r2SCAN+rVV10 shifted to the HSE06 gap gives C$_{2}$H$_{8}$N$_{2}$ (space group P2$_{1}$/c, No. 14) a long-wavelength index of refraction of 1.60, an electronic part of the relative permittivity (ε$_{el}$) of 2.57, an optical constant n at 589 nm of 1.62, a long-wavelength refractive-index anisotropy of 0.015, a birefringence (λ = 589 nm) of 0.015 and an Abbe number V$_{d}$ of 64.
r2SCAN+rVV10 shifted to the HSE06 gap gives InLaBa$_{2}$Se$_{4}$ (space group P2/m, No. 10) a long-wavelength index of refraction of 2.59, an electronic part of the relative permittivity (ε$_{el}$) of 6.73, an optical constant n at 589 nm of 2.95, a long-wavelength refractive-index anisotropy of 0.159, a birefringence (λ = 589 nm) of 0.288 and a direct-transition absorption onset at α = 1 × 10⁴ cm⁻¹ of 1.83 eV.
r2SCAN+rVV10 shifted to the HSE06 gap predicts that C5H4BrNO (space group Pna21) has a long-wavelength index of refraction of 1.81, an electronic part of the relative permittivity (ε$_{el}$) of 3.29, an optical constant n at 589 nm of 1.87, a long-wavelength refractive-index anisotropy of 0.287, a birefringence (λ = 589 nm) of 0.326 and an Abbe number V$_{d}$ of 21.
r2SCAN shifted to the HSE06 gap gives Ba5(PO4)3Br (space group P63/m) a long-wavelength index of refraction of 1.72, an electronic part of the relative permittivity (ε$_{el}$) of 2.97, an optical constant n at 589 nm of 1.74, a long-wavelength refractive-index anisotropy of 0.008, a birefringence (λ = 589 nm) of 0.008 and an Abbe number V$_{d}$ of 59.
r2SCAN+rVV10 shifted to the HSE06 gap gives PuHgCl$_{6}$ (space group C2/m, No. 12) a long-wavelength index of refraction of 2.00, an electronic part of the relative permittivity (ε$_{el}$) of 4.02, an optical constant n at 589 nm of 2.16, a long-wavelength refractive-index anisotropy of 0.141, a birefringence (λ = 589 nm) of 0.279 and a direct-transition absorption onset at α = 1 × 10⁴ cm⁻¹ of 2.25 eV.
r2SCAN+rVV10 shifted to the HSE06 gap predicts that C14H18CuN4O14 (space group P-1) has a long-wavelength index of refraction of 1.63, an electronic part of the relative permittivity (ε$_{el}$) of 2.65, an optical constant n at 589 nm of 1.65, a long-wavelength refractive-index anisotropy of 0.263, a birefringence (λ = 589 nm) of 0.280 and an Abbe number V$_{d}$ of 48.
r2SCAN+U shifted to the HSE06 gap gives MnSrF$_{5}$ (space group C2/c, No. 15) a long-wavelength index of refraction of 1.46, an electronic part of the relative permittivity (ε$_{el}$) of 2.13, an optical constant n at 589 nm of 1.47, a long-wavelength refractive-index anisotropy of 0.073, a birefringence (λ = 589 nm) of 0.077 and an Abbe number V$_{d}$ of 56.
Measurements on PbSO3 (P21/m) find a refractive index of 2.052 (at 589 nm, immersion liquids). r2SCAN shifted to the HSE06 gap + spin-orbit coupling gives scotlandite (lead sulfite) a long-wavelength index of refraction of 2.08, an electronic part of the relative permittivity (ε$_{el}$) of 4.32, an optical constant n at 589 nm of 2.14, a long-wavelength refractive-index anisotropy of 0.040, a birefringence (λ = 589 nm) of 0.059 and an Abbe number V$_{d}$ of 22.